First-principles data

At the r2SCAN level, V6SnP (Pm-3) shows a volume of 13.6 Å³ per atom.

According to r2SCAN, the Sr-Ga-Al compound Sr3Ga4Al7 (C2/m, no. 12) has a volume of 21.1 Å³ per atom.

At the r2SCAN+rVV10 level, AgTe2Se (R3m, no. 160) shows a volume of 25.5 Å³ per atom.

At the r2SCAN level, the Rh-Pd-In compound RhPd5In6 (Cmmm, no. 65) shows a volume of 17.3 Å³ per atom.

At the r2SCAN+U level, Tl5Ce2F12 (thallium cerium fluoride) (C2/m, no. 12) shows a volume of 19.8 Å³ per atom.

According to r2SCAN, RbZnScF6 (rubidium zinc scandium fluoride) (Imma, no. 74) has a volume of 16.6 Å³ per atom.

At the r2SCAN level, Mg2NiGa6 (C2/m) shows a volume of 16.8 Å³ per atom.

At the r2SCAN level, the Sr-Pd-Zn compound Sr3Pd4Zn4 (Immm, no. 71) shows a volume of 22.1 Å³ per atom.

At the r2SCAN+rVV10 level, Cs3Rb2CuSb2 (cesium rubidium copper antimonide) (R-3m, no. 166) shows a volume of 41.9 Å³ per atom.

At the r2SCAN+rVV10 level, (HBr)2(HI) (Cmc21, no. 36) shows a volume of 24.0 Å³ per atom.

At the r2SCAN level, the Sc-Hf-Zr compound Sc2Hf2Zr5 (C2/m, no. 12) shows a volume of 23.3 Å³ per atom.

At the r2SCAN level, the Zr-Ag compound Zr5Ag (P4/mmm, no. 123) shows a volume of 22.2 Å³ per atom.

According to r2SCAN, BaHgPdF6 (barium mercury palladium fluoride) (C2, no. 5) has a volume of 17.0 Å³ per atom.

According to r2SCAN, the Sc-Pt-Zn compound ScPt2Zn (I4/mmm, no. 139) has a volume of 15.6 Å³ per atom.

According to r2SCAN+rVV10, RbPSe3 (P3121) has a volume of 29.7 Å³ per atom. In the lab, it shows a volume of 29.22 Å³/atom (100 K, diffraction).

At the r2SCAN+rVV10 level, C3H9AlCl2OSi (P21/c, no. 14) shows a volume of 12.7 Å³ per atom. When it is measured, the volume is 13.44 Å³/atom (176 K, diffraction).